Al₂BiSe₄ in P4/nnc by r2SCANh => cell volume per atom 28 Å³/atom
Mg18Hg17GaS36 in C2 by r2SCANh => cell volume per atom 24 Å³/atom
Y$_{16}$FeW$_{7}$O$_{48}$ in P1 by r2SCAN0 => cell volume per atom 13 Å³/atom
Cs$_{8}$Cd$_{7}$In$_{8}$ReF$_{48}$ in Cm by r²SCAN => cell volume per atom 18 Å³/atom
La16Bi15GaO48 in R3 by HSE => cell volume per atom 17 Å³/atom
chalcopyrite BeSnAs2 in I-42d by r2SCANh => cell volume per atom 22 Å³/atom
CaCd23Be6Se30 in P1 by HSEsol => cell volume per atom 25 Å³/atom
Tm$_{2}$InTe in R-3m by r²SCAN => cell volume per atom 28 Å³/atom
Pr$_{2}$O$_{3}$ in Ia-3 by r²SCAN => cell volume per atom 18 Å³/atom [experiment: Pr2O3 (P321): volume 15.40 Å³/atom (diffraction)]
CuCd$_{2}$GaTe$_{4}$ in I-42m by r2SCAN+rVV10 => cell volume per atom 31 Å³/atom
Dy$_{5}$Zn$_{3}$ in I4/mcm by r²SCAN => cell volume per atom 25 Å³/atom
V$_{7}$O$_{13}$ in P-1 by r2SCAN+U => cell volume per atom 10 Å³/atom [experiment: volume 9.93 Å³/atom (diffraction)]